Calculated properties

| Compound | Space group | Method | Result | measured |
|---|---|---|---|---|
| Ce1 K2 S4 Y1 | P2/m | DFT-HSE06 | calculated smallest direct gap 2.85 eV | - |
| vanadium(III) oxide (V2O3) | P-1 | DFT-HSE06 | calculated smallest direct gap 2.58 eV | V2O3 (C2/c): band gap = 0.6 eV (at an unstated temperature) |
| Ga1 Li2 Na1 Sb2 | Pmc2_1 | DFT-HSE06 | calculated smallest direct gap 0.38 eV; calculated fundamental gap including spin–orbit effects 0.18 eV; calculated minimum direct band gap with spin-orbit coupling 0.18 eV | - |
| Ba3 Mo2 N8 Sr3 | P2_12_12_1 | DFT-HSE06 | calculated smallest direct gap 3.13 eV; calculated fundamental gap including spin–orbit effects 3.12 eV | - |